First-principles data

crystal  space group  case  method  remark  result  measured
VMo5  Cmmm  (100) surface, 8.8 Å film  LDA  -  work function Φ 4.48 eV  -
Hf4GeSi  I422, no. 97  neutral Ge-on-Si antisite, 24-atom cell  SCAN+rVV10  -  density of states N(E) averaged over approximately E_F ± 0.4 eV 0.413 states/eV per atom  -
BaLa5Sb6  C2/m, no. 12  Zr on the La site (site 3 of 3), 1 in 15  PBEsol  -  density of states N(E) averaged over approximately E_F ± 0.4 eV 0.431 states/eV per atom  -
MnV2ZrO6  R3  Ni substituting for V (site 1 of 2), 1 in 8  r2SCAN+rVV10  -  net spin magnetization integrated over the cell 5 μB; maximum site-projected spin moment 4.253 μB  -
La7Ir3  P63mc  neutral La vacancy (site 3 of 3), 40-atom cell, La-rich  PET-OMAD-S (machine-learned potential)  -  E_form 1.60 eV  -
Mn2SbVO6  P21/c, no. 14  (010) slab, 5.4 Å film  HSE06  not the ground state  calculated band gap 3.32 eV  -
YPt2Ge2  P4/nmm, no. 129  neutral Pt vacancy defect (4-fold site), 30-atom cell  HSE06  -  density of states N(E) averaged over approximately E_F ± 0.4 eV 0.390 states/eV per atom  -
Cd3Zn2Te5  Cm, no. 8  -  HISS  -  calculated band gap 2.02 eV  Zn0.40Cd0.60Te (alloy, F-43m): band gap = 1.84 eV (film, 4.5 K, exciton photoluminescence plus binding energy)
CsCuSe  Cmcm  (100) surface, 8.2 Å film  LDA  doubtful: it includes the strain energy of another functional's geometry  surface formation energy 0.37 J/m2  -
IrPd8  I4/mmm, no. 139  -  PBEsol  -  lowest zone-center optical phonon frequency (negative if imaginary) 119.8 cm⁻¹  -
Hf3Ru2Pd  -  film, in (101) orientation,, about 12 Å thick ({310} on the underlying cubic axes)  r2SCAN  -  calculated band gap 0.00 eV  -
GaAl2N3  -  film, in (010) orientation,, about 14 Å thick ({110} on the underlying cubic axes)  r2SCAN  -  E_vac − E_CBM 3.08 eV  -